Computed values

Within HSE06+D3, monoclinic CuSe₂Br in P2₁/c is found to have a volume of 23.3 Å³/atom.
Within r2SCAN, CsRbBa2Br6 in Immm is found to have a volume of 45.6 Å³/atom.
Measurements on KCuSe (P63/mmc) find a volume of 24.06 Å³/atom (diffraction). Within r2SCAN, hexagonal potassium copper selenide KCuSe in P6₃/mmc is found to have a volume of 24.0 Å³/atom.
Within r2SCAN, tetragonal Ni-Rh-Pt compound Ni₅Rh₄Pt in I4₁/a is found to have a volume of 12.6 Å³/atom.
BePdF6 in P4/n was studied in r²SCAN+rVV10, where its volume equals 14.6 Å³/atom.
monoclinic Ba(NH₂)₂ (barium diamide) in C2/m was studied in r2SCAN, where its volume equals 13.2 Å³/atom.
Within r2SCAN, trigonal tungsten rhenium osmium boride WReOs₂B₂ in P3m1 is found to have a volume of 11.8 Å³/atom.
Within r2SCAN, hexagonal potassium tantalum nitride KTaN₂ in P6₃/mmc is found to have a volume of 13.7 Å³/atom.
Within r2SCAN, CaVHO2 in I4/mcm is found to have a volume of 10.5 Å³/atom.
rhombohedral K₄H₂O in R3̄m was studied in HSE06, where its volume equals 24.7 Å³/atom.
Within r2SCAN, orthorhombic UBC (uranium boron carbide) in Cmcm (no spin) is found to have a volume of 11.8 Å³/atom.
Within r2SCAN, Th3Pd3Sn2Ge in P63mc is found to have a volume of 23.6 Å³/atom.